## VNb₂TaO₁₀ (Amm2, orthorhombic), biaxially strained by +2% in the (100) plane
PBE results
theoretical direct gap E_g,dir: 1.681 eV

## Cd₂SSe (P3m1, trigonal), biaxially strained by +2.25% in the (112̄0) plane
PBEsol results
theoretical direct gap E_g,dir: 0.424 eV

## Cu3N (Pm-3m)
r2SCAN results
theoretical direct gap E_g,dir: 0.851 eV
observed: Cu3N (Pm-3m): smallest direct gap 2.15 eV (film, deposited in pure N2 at 5.0 Pa, Tauc plot)

## ZnMgO₂ (P6̄m2, hexagonal)
PBE results
theoretical direct gap E_g,dir: 1.948 eV
observed: ZnMgO2 (alloy, P63mc): band gap 4.5 eV (film)

## In2Ga2AlN5 (C2221), +0.5% uniaxial strain along [010]
AM05 results
theoretical direct gap E_g,dir: 0.748 eV

## argutite (GeO₂)
HSE06 results
theoretical direct gap E_g,dir: 3.533 eV
observed: optical gap 5.35 eV (rutile, direct-allowed transition)

## MoW₃S₄Se₄ (Pmm2, orthorhombic), at 2 GPa
GFN1-xTB (tight binding) results
theoretical direct gap E_g,dir: 0.971 eV

## Al₂BiLaO₆ (R32, rhombohedral), (0001) plane strained biaxially by +2%, remaining dimensions unchanged
r2SCAN results
theoretical direct gap E_g,dir: 3.115 eV

## Al₂YLaO₆ (R32, rhombohedral), +1.2% uniaxial deformation along [112̄0]
r2SCAN+D3(BJ) results
remark: doubtful: the cells may differ in a second way, such as a distortion that only some of them made, so their differences needn't come from the stated change
theoretical direct gap E_g,dir: 4.785 eV

## AlCuK₄F₈ (C2/m, monoclinic)
PBEsol results
theoretical direct gap E_g,dir: 1.680 eV

## sphalerite-type CdTe, +1% uniaxial deformation along [111]
PBE results
theoretical direct gap E_g,dir: 0.555 eV
observed: unstrained CdTe (β, F-43m): band gap 1.44 eV (300 K)

## SnTiPb₂O₆ (P4/mmm, tetragonal)
optB88-vdW results
theoretical direct gap E_g,dir: 1.867 eV